DFT results

Formula  Symmetry  System  experimental value  Theory  Atomic volume [Å3/atom]
cubic perovskite BZO  -  [111] axis strained uniaxially by +0.8%  unstrained BaZrO3 (Pm-3m): volume = 14.73 Å³/atom (diffraction)  LDA  14
YTaO4  Pmma  -  YTaO4 (P2/c): volume = 12.21 Å³/atom (diffraction)  r²SCAN  22
orthorhombic WTiO$_5$  Pmn2$_1$, #31  -  -  PET-OMAD-S (machine-learned potential)  13
Pt2Cu3  P63/mmc  -  -  PBE  16